{"formula": "monoclinic In2PSb", "sg": "Cm, no. 8", "xc": "DFT (LDA)", "atomic volume [Å3/atom]": 23.1}
{"formula": "rhombohedral Ni3Mg2P", "sg": "R-3m, no. 166", "case": "+1.5% [0001] uniaxial strain, lateral dimensions fixed", "xc": "PW91", "theoretical band-gap energy [eV]": 0.00}
{"formula": "rhombohedral MoSeTe", "sg": "R3m, no. 160", "xc": "r2SCAN+D3(BJ)-ATM", "bulk modulus B_0 [GPa]": 43}
{"formula": "monoclinic Sn2VMoSe8", "sg": "P2/m, no. 10", "xc": "rev-vdW-DF2", "N(E) within ~0.4 eV of E_F [states/eV per atom]": 0.583}
{"formula": "rhombohedral Ga2InBiO6", "sg": "R3, no. 146", "case": "shear strain of +3.6% between the [1-100] and [0001] directions", "xc": "CHGNet 0.3.0 (machine-learned potential)", "strain energy per atom [meV atom⁻¹]": 2.063, "shear component of the stress tensor [GPa]": 1.458}
{"formula": "tetragonal NiHf2", "sg": "I4/mcm, no. 140", "measured": "volume 17.95 Å³/atom (diffraction)", "xc": "SevenNet-0 (machine-learned potential)", "atomic volume [Å3/atom]": 17.9}
{"formula": "trigonal Al6N3AsP2", "sg": "P31m, no. 157", "xc": "DFT (LDA)", "D_calc [g/cm³]": 3.147, "average nearest-neighbour interatomic distance [Å]": 2.021, "unit cell dimension a [Å]": 5.990, "length of lattice vector c [Å]": 5.786, "average distance from the Al site to its first coordination shell [Å]": 2.009}
{"formula": "orthorhombic SnSiO4", "sg": "Cmmm, no. 65", "xc": "DFT-HSE06", "theoretical lowest direct bandgap [eV]": 4.012}
{"formula": "trigonal Mo2Se3Te", "sg": "P3m1, no. 156", "case": "(0001)-plane biaxial strain: -1.5%", "xc": "DFT (LDA)", "hole conductivity effective mass (directional harmonic mean) [mₑ]": 1.580, "strain energy per atom [meV atom⁻¹]": 6.715, "half-trace of the in-plane stress tensor (compression negative) [GPa]": -3.439}
{"formula": "CsCl-type CsBr", "sg": "Pm-3m, no. 221", "case": "at 1 gigapascals", "xc": "DFT-r2SCAN", "electron effective mass [mₑ]": 0.43}
{"formula": "trigonal LuLaO3", "sg": "P3m1, no. 156", "case": "under uniaxial strain of +1.5% in the [11-20] direction", "measured": "LuLaO3 (Pnma): optical gap 5.6 eV (at an unstated temperature, on a single crystal)", "xc": "DFT-PBE", "theoretical band-gap energy [eV]": 4.11}
{"formula": "orthorhombic MoW3Se8", "sg": "Imm2, no. 44", "case": "under uniaxial strain of +3% in the [001] direction", "xc": "rVV10", "unit cell dimension a [Å]": 3.334, "length of lattice vector b [Å]": 26.17, "length of lattice vector c [Å]": 5.983, "D_calc [g/cm³]": 8.138, "average nearest-neighbour interatomic distance [Å]": 2.573, "minimum first-shell distance around W [Å]": 2.573}
{"formula": "orthorhombic VTa2C3", "sg": "Immm, no. 71", "xc": "DFT-PBEsol", "atomic volume [Å3/atom]": 10.3}
{"formula": "trigonal Ta3Ti3C4Si2", "sg": "P3m1, no. 156", "case": "(10-10)-plane biaxial strain: +3%", "xc": "SevenNet-0 (machine-learned potential)", "atomic volume [Å3/atom]": 13.0}
{"formula": "monoclinic ZrHfSi2O8", "sg": "C2/m, no. 12", "xc": "DFT (LDA)", "remark": "doubtful: it includes the strain energy of another functional's geometry", "formation energy from the elements [eV/atom]": -3.29}
{"formula": "hexagonal ZnTe", "sg": "P63mc, no. 186", "case": "under uniaxial strain of -0.75% in the [11-20] direction", "xc": "DFT-PBEsol", "average Poisson strain [%]": 0.211}
{"formula": "rhombohedral AlHf6C7", "sg": "R-3m, no. 166", "xc": "PW91", "remark": "doubtful", "N(E) within ~0.4 eV of E_F [states/eV per atom]": 0.287}
{"formula": "cubic PtLi2Sb", "sg": "F-43m, no. 216", "xc": "DFT-r2SCAN", "N(E) within ~0.2 eV of E_F [states/eV per atom]": 0.291, "mean Fermi velocity ⟨v_F⟩ [10⁵ m/s]": 8.603, "isotropic shear modulus μ (Hill approximation) [GPa]": 33.18, "polycrystalline Young's modulus (Hill) [GPa]": 88.48, "C11 [GPa]": 105.2, "C12 [GPa]": 80.28}
{"formula": "trigonal WVSSe3", "sg": "P3m1, no. 156", "xc": "optB86b-vdW", "N(E) within ~0.2 eV of E_F [states/eV per atom]": 0.267, "spin polarization P close to the Fermi level [%]": -19.94, "maximum site-projected spin moment [μB]": 0.795}
{"formula": "tetragonal HfRb2ClI5", "sg": "I4mm, no. 107", "case": "at 2 gigapascals", "xc": "DFT-HSE06", "theoretical lowest direct bandgap [eV]": 2.697}
{"formula": "trigonal In4TeSeS2", "sg": "P3m1, no. 156", "xc": "PBE+D3(BJ)", "formation energy from the elements [eV/atom]": -0.47}
{"formula": "rhombohedral Mo2As2O", "sg": "R-3m, no. 166", "case": "under uniaxial strain of +1.5% in the [0001] direction", "xc": "PET-MAD-S 1.6 (machine-learned potential)", "strain energy per atom [meV atom⁻¹]": 2.158, "uniaxial stress (+ tensile, − compressive) [GPa]": 2.234}
{"formula": "tetragonal HfAl2BaO6", "sg": "P4/mmm, no. 123", "xc": "DFT-PBE", "D_calc [g/cm³]": 7.214, "average nearest-neighbour interatomic distance [Å]": 2.011, "unit cell dimension a [Å]": 3.775, "length of lattice vector c [Å]": 7.524, "mean distance between the barium site and the 12 closest atoms [Å]": 2.814}
{"formula": "orthorhombic HfTiO4", "sg": "Cmmm, no. 65", "xc": "SevenNet-l3i5 (machine-learned potential)", "atomic volume [Å3/atom]": 11.7}